DFT results

formula & symmetry & method & result & experimental value \\
\hline
MgBe$_{8}$P$_{6}$ (magnesium beryllium phosphide) & P2/m & HSE06 hybrid DFT & theoretical minimum direct band gap 1.50 eV & - \\
NiCr$_{3}$O$_{6}$ (nickel chromium oxide) & R3 & HSE06 hybrid DFT & E$_{f}$ -2.02 eV per atom & - \\
nickel(II) aluminate (NiAl$_{2}$O$_{4}$) & Imma & r²SCAN+U & total magnetic moment per atom 0.00 μB per atom & - \\
orthorhombic-I HfO2 & Pbca & HSE06 hybrid DFT & theoretical minimum direct band gap 6.13 eV; theoretical band gap with SOC 5.96 eV & HfO2 (monoclinic, P21/c): smallest direct gap 5.61 eV (powder, 300 K, diffuse reflectance); HfO2 (phase not stated): band gap 6.0 eV (gate dielectric) \\